DFT results

WTiO4 (P-421m), +4.5% biaxial strain in the (001) plane, other dimensions held
functional: PBEsol
⟨dNN⟩: 2.005 Å
shortest O–X distance (X in the first shell): 1.993 Å
longest O–neighbour distance in the first coordination sphere: 2.151 Å

Ga3InN3Sb (No. 156), -2% biaxial strain in the (0001) plane
functional: rev-vdW-DF2
volume per atom: 15.4 Å³ per atom

Li3VO4 (Pmn21), +0.8% uniaxial strain along [010]
functional: PBE
volume per atom: 10.9 Å³ per atom
experiment: unstrained Li3VO4 (Pmn21): volume = 10.65 Å³/atom (diffraction)

wurtzite SZn, +1.5% uniaxial strain along [0001]
functional: PBEsol
unit cell dimension a: 3.770 Å
unit cell dimension c: 6.304 Å
density: 4.171 g/cm^3
⟨dNN⟩: 2.324 Å
shortest Zn–X distance (X in the first shell): 2.324 Å
longest Zn–neighbour distance in the first coordination sphere: 2.338 Å
experiment: unstrained SZn (wurtzite 2H, P63mc): a = 3.82, c = 6.26 Å (synthetic), density = 4.09 g/cm³ (X-ray density)

In2O4Zn (No. 139)
functional: PBEsol
E_form: -1.11 eV atom⁻¹

matlockite-type BaClF
functional: HSEsol
calculated lowest direct bandgap: 6.700 eV

TiCl4 (P2/c)
functional: PBE+D3(BJ)
volume per atom: 24.6 Å³ per atom
experiment: TiCl4 (P21/c): volume = 29.62 Å³/atom (150 K, diffraction)

N3PPt (No. 38)
functional: r2SCAN
remark: doubtful: it includes the strain energy of another functional's geometry
E_form: 0.40 eV atom⁻¹

FeSi-type MnSi, +1% biaxial strain in the (001) plane, other dimensions held
functional: LDA
magnetization M: 0.42 μ_B/atom
experiment: unstrained MnSi (cubic B20, P213): saturation moment per atom = 0.2 μB (single crystal, SQUID magnetometry)

AsP, two-dimensional crystal, -0.75% biaxial strain in its plane
functional: PBEsol
E_strained − E_unstrained: 1.187 meV atom⁻¹
average in-plane stress (tensile positive): -0.634 N/m

tetragonal BaTiO3 (P4mm), +2.4% uniaxial strain along [001]
functional: r2SCAN
calculated lowest direct bandgap: 2.795 eV
experiment: unstrained BaTiO3 (tetragonal, P4mm): smallest direct gap = 3.05 eV (single crystal, 298 K, from k^2 extrapolation, optical absorption edge)

S8TaW3 (No. 25), +1% biaxial strain in the (010) plane
functional: r²SCAN+D3(BJ)
longest W–neighbour distance in the first coordination sphere: 2.422 Å
strain perpendicular to the (010) plane: -0.304 %